Simulation summary

Formula, Space group, System, Functional, Remark, Result, experiment
PtTe, -, 2D sheet, DFT (LDA), -, density of states within about 0.2 eV of the Fermi level 0.606 states/eV per atom, -
ordered MoSe1.5Te0.5, #156, -1.2% strain applied along the [11-20] axis, PBE+D3(BJ), -, lattice constant a 3.327 Å; lattice constant c 12.99 Å; density 7.473 g/cm³; mean distance to the nearest neighbour 2.557 Å; shortest distance from Mo to its first shell of neighbours 2.522 Å; longest distance from Mo to its first shell of neighbours 2.707 Å, -
Nb2CrO7, #8, -, PBE+U, -, volume 14 Å³/atom, -
ordered Si0.5Ge0.5, #11, -2% (001) biaxial strain, MACE-MPA-0 (machine-learned potential), -, lowest optical phonon at the zone centre (negative if imaginary) 92.49 cm⁻¹, -
In2AlAsSb2, P3m1, -, PET-OMat-S (machine-learned potential), -, energy of formation -0.1 eV/atom, -
γ-TaNO, -, +1.6% strain applied along the [001] axis, DFT-PBEsol, doubtful, mean electron mass 1.11 m_e, -
MgCd4S3Se2, Cm, -, SevenNet-0 (machine-learned potential), without LO-TO splitting, top optical phonon 242 cm-1, -
zinc-blende GaP, F-43m, -, DFT-PBEsol, without LO-TO splitting, top optical phonon 365 cm-1, "highest zone-centre phonon 365 cm⁻¹ (zincblende, quoted experimental phonon frequency)"